Simulation summary

[hybrid DFT (HSE06)] Cu2TlAlSeS3 [#1]: computed minimum vertical band gap = 1.177 eV
[optB88-vdW] MoCu4Al [#65]: density of states within about 0.2 eV of the Fermi energy = 0.488 states/eV per atom
[DFT (r2SCAN)] Hf3Fe2Ni [#123]: frequency of the lowest Γ-point optical mode (negative values denote imaginary frequencies) = 68.53 cm⁻¹
[DFT (PBEsol)] MnP-type PdSi, uniaxially strained by -1.2% along [001]: density of states within about 0.2 eV of the Fermi energy = 0.273 states/eV per atom, strain-induced change in total energy = 0.726 meV/atom, axial stress under uniaxial loading (tensile positive) = -1.360 GPa
[MACE-MPA-0 (machine-learned potential)] Ti2Pd3 [C2/m]: average volume per atom = 16 Å³/atom [lab value: Ti2Pd3 (Cmcm): volume 15.33 Å³/atom (diffraction)]
[DFT (r2SCAN)] HfTiCu [#107], uniaxially strained by +1.5% along [100]: average volume per atom = 17 Å³/atom
[DFT (PBEsol)] CsRb2InBr4 [P2/m], +2.4% uniaxial strain along [010]: computed band-gap energy = 3.0 eV
[DFT (PBEsol)] Sn3Si5 [R3m], at 2 GPa: average volume per atom = 24 Å³/atom
[DFT (PBEsol)] CoSnO3 [#148]: average volume per atom = 11 Å³/atom
[PET-MAD-S 1.6 (machine-learned potential)] Cd3Zn2STe4 [#8], (010)-plane biaxial strain: -3.6%, cell clamped out of plane: frequency of the lowest Γ-point optical mode (negative values denote imaginary frequencies) = 24.02 cm⁻¹
[hybrid DFT (HSE06)] Ti6AgGe [#187], fixed Ti6AgSn cell: computed band-gap energy = 0.0 eV
[DFT (r2SCAN)] Cs2TlVSe4 [#121]: average volume per atom = 36 Å³/atom
[DFT (PBEsol)] Ge3SSe2 [C2/c]: frequency of the lowest Γ-point optical mode (negative values denote imaginary frequencies) = -89.04 cm⁻¹
[hybrid DFT (HSE06)] Cd3ZnSe4 [I-42m]: formation enthalpy = -0.8 eV atom⁻¹
[PET-OMat-S (machine-learned potential)] Pb4Ge2SeTe5 [#156]: frequency of the lowest Γ-point optical mode (negative values denote imaginary frequencies) = 11.74 cm⁻¹
[HSE06+D3(BJ)] Sb2Se2BrCl [#8] (remark: doubtful: it includes the strain energy of another functional's geometry): energy of mixing ΔE_mix (reference states: SbSeCl and SbSeBr, both in space group P63mc) = 1.832 meV/atom